First-principles data

Within MACE-MPA-0 (machine-learned potential), Cs2PtC2 (P-3m1) is found to have a cell volume per atom of 30 Å³/atom. When Cs2PtC2 (P-3m1) is measured, the volume is 28.71 Å³/atom (diffraction).

Within RPBE, the CoRuAl2 (1 1 0) surface (P4/mmm) (10.3 Å slab) (remark: doubtful: it includes the strain energy of another functional's geometry) is found to have an E_surf of 2.0 J/m2.

Within DFT-PBEsol, full-Heusler Ni2MnSn is found to have a cell volume per atom of 13 Å³/atom. As measured, Ni2MnSn (Fm-3m) has a volume of 13.85 Å³/atom (diffraction).

Within DFT-r2SCAN, In substituting for Al (10-fold site) in RuCuAl4 (R-3m) (1 in 16) is found to have a N(E) within ~0.4 eV of E_F of 0.372 states/eV per atom.